{"formula": "GaAlN₂", "sg": "R3m, no. 160", "case": "biaxially strained by +3% in the (0001) plane", "xc": "PW91", "remark": "without LO-TO splitting", "highest zone-center phonon frequency [cm⁻¹]": 687}
{"formula": "β-lithium aluminide", "xc": "r²SCAN", "remark": "without LO-TO splitting", "highest zone-center phonon frequency [cm⁻¹]": 368}
{"formula": "HgZnSeTe", "sg": "R3m, no. 160", "xc": "PET-OMAD-S+D3(BJ) (machine-learned potential)", "remark": "without LO-TO splitting", "highest zone-center phonon frequency [cm⁻¹]": 218}
{"formula": "B₂NP", "sg": "R3m, no. 160", "xc": "GGA-PBEsol", "remark": "without LO-TO splitting", "highest zone-center phonon frequency [cm⁻¹]": 991}
{"formula": "Sn3SiO8", "sg": "R-3", "xc": "GGA-PBE", "remark": "without LO-TO splitting", "highest zone-center phonon frequency [cm⁻¹]": 686}
{"formula": "CuGa₂Al₃O₈", "sg": "Cm, no. 8", "xc": "SevenNet-l3i5 (machine-learned potential)", "remark": "without LO-TO splitting", "highest zone-center phonon frequency [cm⁻¹]": 816}
{"formula": "SnCdSeTe", "sg": "P4/mmm", "xc": "GGA-PBEsol", "remark": "without LO-TO splitting", "highest zone-center phonon frequency [cm⁻¹]": 141}
{"formula": "zinc oxide (ZnO)", "case": "uniaxial [0001] strain of +1%", "xc": "GGA-PBE", "remark": "without LO-TO splitting", "highest zone-center phonon frequency [cm⁻¹]": 508, "measured": "unstrained ZnO (P63mc): highest zone-centre phonon = 551.7 cm⁻¹ (single crystal, 10 K, inelastic neutron scattering)"}
{"formula": "Ta₂Br", "sg": "C2/m, no. 12", "xc": "GGA-PBEsol", "remark": "without LO-TO splitting", "highest zone-center phonon frequency [cm⁻¹]": 187}
{"formula": "WMoS₄", "case": "nanosheet", "xc": "GFN1-xTB (tight binding)", "remark": "without LO-TO splitting", "highest zone-center phonon frequency [cm⁻¹]": 433}
{"formula": "LiCaGa", "sg": "P6̄m2, no. 187", "case": "in the LiCaSn lattice", "xc": "PET-OMat-S (machine-learned potential)", "remark": "without LO-TO splitting", "highest zone-center phonon frequency [cm⁻¹]": 292}
{"formula": "cadmium silicon phosphide (CdSiP₂)", "sg": "I4̄2d, no. 122", "xc": "PET-OMAD-S+D3(BJ) (machine-learned potential)", "remark": "without LO-TO splitting", "highest zone-center phonon frequency [cm⁻¹]": 493}